We ran r2SCAN on Co<sub>28</sub>Al (I-43m) and found that its magnetic moment is 1.7 μB per atom.

When YScSeS (R3m) is calculated with r2SCAN, the cell volume per atom is 21 Å³/atom.

When the (11-3) surface of Ta10C9 (C2/m) is calculated with r2SCAN, the work function Φ is 3.9 eV.

We ran r2SCAN on the (010) surface of LiZn2AlS4 (Pc) and found that its E<sub>vac</sub> − E<sub>VBM</sub> is 6.3 eV.

When KSc<sub>9</sub>Zr<sub>4</sub>O<sub>2</sub> (P-6m2) is calculated with r2SCAN (remark: the magnetic order is undecided), the magnetic moment is 0.3 μB per atom.

When CaNiN (P4<sub>2</sub>/mmc) is calculated with r2SCAN, the cell volume per atom is 15 Å³/atom. Measurements on CaNiN (P42/mmc) find a volume of 14.98 Å³/atom (diffraction).

We ran r2SCAN on HfNb<sub>3</sub>O<sub>6</sub> (R-3) and found that its shear elastic modulus is 69 GPa and its Young's modulus (Y) is 181 GPa.

When Ti<sub>3</sub>V<sub>2</sub>W(PO<sub>4</sub>)<sub>6</sub> (R3) is calculated with r2SCAN+U, the bulk modulus K is 135 GPa.

We ran r2SCAN on LiCdAl<sub>3</sub>As<sub>4</sub> (P-43m) and found that its ΔE<sub>f</sub> is -0.6 eV atom⁻¹.

We ran r2SCAN+rVV10 on Th(CO<sub>3</sub>)(OH)<sub>2</sub> (P2<sub>1</sub>) and found that its bulk modulus K is 67 GPa.

When MgTa<sub>2</sub>O<sub>6</sub> (P-31m) is calculated with r2SCAN, the ΔE<sub>f</sub> is -3.0 eV atom⁻¹.

When the Ti<sub>2</sub>ZnSb<sub>3</sub> (0001) surface (R3m) is calculated with r2SCAN, the r²SCAN ΔE<sub>ads</sub>(H) is -0.15 eV, the *CH<sub>3</sub> adsorption energy ΔE from r2SCAN is 0.30 eV and the r2SCAN adsorption energy of H relative to that of CH<sub>3</sub> is -0.45 eV.

When C<sub>53</sub>O (R3m) is calculated with HSE06, the crystallographic density D<sub>x</sub> is 3.57 g/cc and the decomposition energy (negative if stable) is 217 meV per atom.

We ran r2SCAN on IrPtGe<sub>2</sub> (P2<sub>1</sub>/m) and found that its ΔE<sub>f</sub> is -0.5 eV atom⁻¹.

We ran r2SCAN on MgSi(BO<sub>3</sub>)<sub>2</sub> (R-3) and found that its calculated E<sub>gap</sub> is 6.7 eV.

When alpha-LiAlO2 (R-3m) is calculated with r2SCAN, the crystallographic density D<sub>x</sub> is 3.42 g/cc and the E<sub>coh</sub> is 5.68 eV atom⁻¹. As measured, LiAlO2 (R-3m) has a density of 3.401 g/cm³ (α).